{"formula": "beta-cristobalite SiO2", "sg": "I-42d", "case": "+1.5% biaxial strain in the (001) plane", "xc": "PBEsol", "volume [Å³/atom]": 16, "expt.": "unstrained SiO2 (P3121): volume 12.58 Å³/atom (diffraction)"}
{"formula": "bcc elemental sodium", "case": "+0.5% biaxial strain in the (110) plane", "xc": "EAM (force field)", "volume [Å³/atom]": 40, "expt.": "unstrained Na (Im-3m): volume 37.71 Å³/atom (5 K, diffraction)"}
{"formula": "hexagonal ordered Mg₀.₅Zn₀.₅O", "sg": "P6̄m2", "case": "-2% uniaxial strain along [1-100]", "xc": "PET-OMat-S (machine-learned potential)", "volume [Å³/atom]": 12}
{"formula": "Ti₂AlC MAX phase", "case": "-0.75% biaxial strain in the (0001) plane", "xc": "PBEsol", "volume [Å³/atom]": 13}
{"formula": "rhombohedral InBAs₂", "sg": "R3m", "xc": "PET-OMAD-S (machine-learned potential)", "volume [Å³/atom]": 20}
{"formula": "cubic potassium tantalum oxide", "case": "at 6 GPa", "xc": "PET-OMAD-S (machine-learned potential)", "volume [Å³/atom]": 12, "expt.": "KTaO3 (Pm-3m) at ambient pressure: volume 12.69 Å³/atom (298 K, diffraction)"}
{"formula": "fluorite-type nickel disilicide", "xc": "GFN1-xTB (tight binding)", "volume [Å³/atom]": 15, "expt.": "volume 13.17 Å³/atom (diffraction)"}
{"formula": "cubic zinc(II) sulfide", "xc": "PBE", "volume [Å³/atom]": 20, "expt.": "volume 19.09 Å³/atom (diffraction)"}
{"formula": "trigonal ScInAlN₃", "sg": "P3m1", "xc": "LDA", "volume [Å³/atom]": 10}
{"formula": "hexagonal aluminium diboride", "sg": "P6/mmm", "xc": "PW91", "volume [Å³/atom]": 9}
{"formula": "tetragonal KLiS", "sg": "P4/nmm", "xc": "PBEsol", "volume [Å³/atom]": 21}
{"formula": "orthorhombic ordered Si₀.₅Ge₀.₂₅Sn₀.₂₅", "sg": "Fmm2", "case": "-1.5% uniaxial strain along [010]", "xc": "PBE", "volume [Å³/atom]": 26}